## PdScGe (P-62m)
r²SCAN+rVV10 results
enthalpy of formation: -0.99 eV atom⁻¹

## Ga5P3Te3 (Cm)
r²SCAN results
elastic shear modulus: 37 GPa
Young's modulus: 91 GPa

## In2CuAgSe4 (I-4), (101) surface plane
r²SCAN+rVV10 results
surface energy: 0.50 J/m2

## Zn4CdS5 (I-4)
r²SCAN results
density: 4.31 g/cm3
formation energy ΔEcp relative to the most competing phases: 7 meV per atom
cohesion energy: 3.11 eV atom⁻¹

## WLuO4 (P2/c)
Boltzmann equation in r²SCAN+U results
relative contribution of phonon coherences to the lattice thermal conductivity at 300 K (BTE, r2SCAN+U): 4.54 %
mean relative phonon linewidth at 300 K (BTE, r2SCAN+U): 2.08 %

## OsSbS (P21/c), share: 10
HSE06 with 10% exact exchange results
HSE06 gap at a Fock exchange fraction of 10%: 1.47 eV
experimental value: band gap 1.2 eV (powder, 300 K, handbook value)

## In2Ba3P4 (C2/c)
an optimally tuned hybrid (PBE-based, with a spin-orbit correction) results
calculated lowest direct band gap minus fundamental band gap from the optimally tuned hybrid: 0.00 eV

## TmNaCs2Cl6 (Fm-3m)
r²SCAN results
bulk elastic modulus: 22 GPa